Calculated properties

crystal  space group  case  theory  remark  result  expt.
stishovite (O$_2$Si)  -  neutral oxygen interstitial, 24-atom supercell at -3.6% (001) epitaxial strain  r2SCAN meta-GGA  -  calculated largest gap near E$_F$ 5.998 eV; calculated energy separation between the highest filled and lowest empty states 5.998 eV  undoped O2Si (P42/mnm): optical gap 8.75 eV (single crystal, 290 K, optical absorption threshold)
rock-salt AlP  -  -  GFN1-xTB (tight binding)  -  volume per atom 17.3 Å³ per atom  -
Hf2ZrCN2  I4mm  (110) surface, 6.8 Å film  r2SCAN meta-GGA  -  work function 2.51 eV  -
cubic InN$_4$Sc$_3$  Pm$\bar{3}$m  -  WC  doubtful: it includes the strain energy of another functional's geometry  E$_{mix}$ (ref. InN and ScN, both Fm$\bar{3}$m) 56.87 meV per atom  -
tetragonal H$_4$Li$_4$Rh  I4/m  -  DFT (PBE)  -  mean density of states in a window of roughly ±0.4 eV centred on E$_F$ 0.139 states/eV per atom  -
cubic NbRu$_2$Ti(110) slab  Fm$\bar{3}$m  6.6 Å thick layer  SevenNet-0 (machine-learned potential)  -  surface energy σ 1.52 J/m2  -
tetragonal S$_2$Sn(110) slab  I$\bar{4}$2d  10.2 Å thick layer  HSE06@PBE  -  calculated E$_g$ (direct) 2.600 eV  bulk S2Sn (P-3m1): smallest direct gap 2.88 eV (optical measurement)
rhombohedral C$_2$TiV(11$\bar{2}$0) slab  R$\bar{3}$m  4.5 Å thick layer  DFT (PBE)  -  work function 4.19 eV  -
tetragonal GeHf$_4$O$_{16}$Si$_2$Sn  P$\bar{4}$m2  -  SevenNet-l3i5 (machine-learned potential)  -  G$_H$ 73.77 GPa; E$_{VRH}$ 197.2 GPa; highest Γ-point phonon frequency of the simulation cell 978.7 cm⁻¹; E$_{mix}$ (ref. Hf$_2$SnSiO$_8$ and Hf$_2$GeSiO$_8$, both I$\bar{4}$m2) 3.696 meV per atom; Hill-averaged Poisson ratio 0.336; speed of sound (longitudinal, polycrystalline) 6.478 km s⁻¹  -
trigonal Ge$_3$Si$_3$Sn$_2$  P3m1  -  r2SCANh  -  calculated largest gap near E$_F$ 0.230 eV; calculated energy separation between the highest filled and lowest empty states 0.230 eV  -
WMo3S4Te4  P3m1  neutral Te vacancy (site 3 of 4), 36-atom cell, from the pure elements  rVV10  -  defect formation enthalpy ΔH$_f$ 1.53 eV  -
orthorhombic C$_3$N$_3$Nb$_8$  C222  -  DFT (PBEsol)  -  mean density of states in a window of roughly ±0.4 eV centred on E$_F$ 0.446 states/eV per atom  -
Mo6C5  C2/m  -  DFT (PBEsol)  -  E$_f$ -0.04 eV atom⁻¹  -
trigonal CGe$_2$Si$_3$  P3m1  phosphorus incorporated on the carbon sublattice, (0001) biaxial strain ε$_∥$ = +2.25% (ordered-cell indexing), 1 of 4 sublattice sites  PET-OMAD-S (machine-learned potential)  -  energy of substitution -2.41 eV  -
rhombohedral Ge$_3$Si(11$\bar{2}$0) slab  R3m  9.9-Å-thick slab passivated with hydrogen  r2SCAN meta-GGA  -  ionization energy 4.54 eV  -
SiTi  -  (100) film, thickness ≈ 10 Å  WC  -  mean density of states in a window of roughly ±0.2 eV centred on E$_F$ 0.567 states/eV per atom  -
rhombohedral ReRu(10$\bar{1}$0) slab  R$\bar{3}$m  6.3 Å thick layer  DFT (PBEsol)  -  surface energy σ 3.43 J/m2  -
tetragonal Al$_2$Ti  I4$_1$/amd  neutral titanium-on-aluminum antisite defect (next to 8 Al and 4 Ti), cell size N$_{atoms}$ = 24  SCAN  -  mean density of states in a window of roughly ±0.4 eV centred on E$_F$ 0.530 states/eV per atom  -
tetragonal Cd$_2$SSe(100) slab  P4/nmm  4.0 Å thick layer  DFT-LDA  -  electron affinity 4.62 eV  -
Ga6AsSb5  Pm  neutral Ga vacancy (site 2 of 6), 24-atom cell  DFT (PBEsol)  -  mean outward NN displacement Δr around the defect -0.282 Å; max. displacement of host atoms 0.397 Å  -
rhombohedral GeP$_3$(10$\bar{1}$1) slab  R$\bar{3}$m  5.1 Å thick layer  DFT (PBE)  -  mean density of states in a window of roughly ±0.2 eV centred on E$_F$ 0.217 states/eV per atom  -
orthorhombic HILi$_2$O(001) slab  Pnma  6.5 Å thick layer  PW91  doubtful: it includes the strain energy of another functional's geometry  surface energy σ 0.18 J/m2  -
cubic CTa  -  -  revPBE  -  mean density of states in a window of roughly ±0.2 eV centred on E$_F$ 0.308 states/eV per atom; mean Fermi speed 9.803 10⁵ m/s  -
hexagonal BN  P$\bar{6}$m2  sheet, 3L  rev-vdW-DF2  -  ionization energy 5.95 eV  -
tetragonal InKTe$_2$  I4/mcm  zinc incorporated on the indium sublattice, substituted fraction x = 1/8  DFT (PBE)  doubtful: it includes the strain energy of another functional's geometry  energy of substitution 0.92 eV  -
trigonal Cd$_2$HgS$_2$Se(11$\bar{2}$0) slab  P3m1  6.3 Å thick layer  PBE+D4  -  ionization energy 5.60 eV  -
cubic CoTaW$_2$  F$\bar{4}$3m  -  r2SCAN meta-GGA  not the ground state  mean density of states in a window of roughly ±0.4 eV centred on E$_F$ 0.459 states/eV per atom; spin polarization near E$_F$ 29.93 %; largest atomic spin magnetic moment 1.664 μB  -
cubic Al$_4$CoNi$_3$  Im$\bar{3}$m  -  DFT (PBE)  -  mean density of states in a window of roughly ±0.4 eV centred on E$_F$ 0.510 states/eV per atom; spin polarization near E$_F$ -11.49 %; largest atomic spin magnetic moment 0.646 μB  -
trigonal AlAs$_3$Ga$_2$  P3m1  neutral missing aluminum atom, 54-atom cell, μ$_i$ = μ$_i$(pure element)  DFT-LDA  doubtful: it includes the strain energy of another functional's geometry  defect formation enthalpy ΔH$_f$ 4.17 eV  -
orthorhombic BCo(001) slab  Pnma  5.8 Å thick layer  AM05  -  work function 5.07 eV  -
HfGeSi2N4O2  P1  -  DFT (PBE)  -  density ρ 4.668 g cm⁻³; mean NN distance 1.751 Å; unit-cell parameter a 5.194 Å; b-axis lattice constant 5.549 Å; c 5.549 Å; average distance from Ge to its 4 nearest neighbors 1.840 Å  -
TaW2MoS8  P3m1  -  r2SCAN+rVV10  -  mean density of states in a window of roughly ±0.4 eV centred on E$_F$ 0.167 states/eV per atom  -